Experimentally, Mg(OH)2 (P-3m1) has a bulk modulus of 39.6 GPa (brucite (CdI2-type, trigonal), 300 K, synchrotron powder X-ray diffraction under pressure).
Task: estimate the r2SCANh result for brucite Mg(OH)2 (P-3m1, trigonal).
Answer: B0 55 GPa

When TiRh (P4/mmm) is measured, a = 2.951, c = 3.354 Å (diffraction).
Task: estimate the HSE06 hybrid DFT result for tetragonal TiRh.
Answer: unit-cell parameter a 2.931 Å and c lattice constant 3.400 Å

Q: What does revPBE give for MgZn2-type HfAl2?
A: The E_form is -0.4 eV per atom.

In experiments on UB4 (P4/mbm), the volume is 9.97 Å³/atom (diffraction).
Q: What does GGA-PBE give for UB4 (P4/mbm)?
A: The atomic volume is 10 A^3/atom.

Task: estimate the PBE+D3 result for thortveitite-type Mn2P2O7 (remark: D3 may have made this false).
Answer: E_form -2.0 eV per atom

In the lab, InP (F-43m) shows a zone-centre TO phonon of 9.11 THz, or 304 cm⁻¹ (cubic).
Task: estimate the PET-OMat, harmonic, on a structure that the potential relaxed and DFT didn't result for ZB InP.
Answer: TO phonon frequency at Γ 284 cm^-1

Experimentally, PtCu3 (Pm-3m) has a = 3.682 Å (ordered Cu3Au type).
Q: What does BLYP give for Cu3Au-type PtCu3?
A: The unit-cell parameter a is 3.803 Å.

As measured, EuTiO3 (Pm-3m) has a bulk modulus of 180.9 GPa (cubic perovskite, powder, 300 K, high-pressure x-ray diffraction).
Task: estimate the HSE06+D3 result for perovskite EuTiO3 (Pm-3m, cubic).
Answer: B0 208 GPa